DFT results

At the r2SCAN+U level, CoP4O12 (space group P-1) shows a distance between the nearest phosphorus and oxygen atoms of 1.48 Å and a distance between the nearest cobalt and oxygen atoms of 1.93 Å.

According to r²SCAN, Pd8Zn2Se (space group P4/mmm) has a C11 of 194 GPa, a C12 of 138 GPa, a C13 of 143 GPa, a C33 of 182 GPa, a C44 of 61.7 GPa and a C66 of 71.0 GPa.

According to r2SCAN+U, BaMn2Ru4O11 (space group C2/c) has a shear modulus of 67.6 GPa, a Young's modulus (Y) of 178 GPa, a Poisson ratio of 0.32, a calculated density of 6.64 g/cm3, a bulk modulus −V(∂P/∂V) of 159 GPa and a universal anisotropy of 0.13.

According to HSE06, NaTi2V3O12 (space group R-3c) has a calculated electronic band gap of 3.59 eV.

According to r²SCAN, TaAl3 (space group Pmmn) has a mean Bader effective charge QB of Ta of -1.29 e and a mean Bader effective charge QB of Al of 0.43 e.

According to r²SCAN, Lu3Rh9Sn3Si2 (space group P-62m) has a ħω_p (intraband, unscreened) of 2.54 eV, a lowest of the three principal unscreened plasma energies of 1.53 eV, an energy of the lowest plasmon mode of 18.40 eV, a solar absorptivity of the opaque material of 44 %, a VLT (10 nm film) of 25 % and a width of the photon-energy range with hyperbolic dispersion of 0.00 eV.

At the r²SCAN level, KCuF6 (space group R-3m) shows a magnitude of the Cu quadrupole coupling constant of 0.781 MHz, a highest nuclear quadrupole resonance frequency of copper of 0.391 MHz, an electric field gradient (EFG) Vzz at fluorine nuclei of 30.9 ×10²¹ V/m² and an electric field gradient asymmetry η at the fluorine nucleus of 0.03.

At the r2SCAN+U+rVV10 level, NH4MnPO4·H2O (space group Pnma) shows a volume per atom of 8.6 Å³/atom. In the lab, MnPH6NO5 (Pmn21) shows a volume of 8.80 Å³/atom (2 K, diffraction).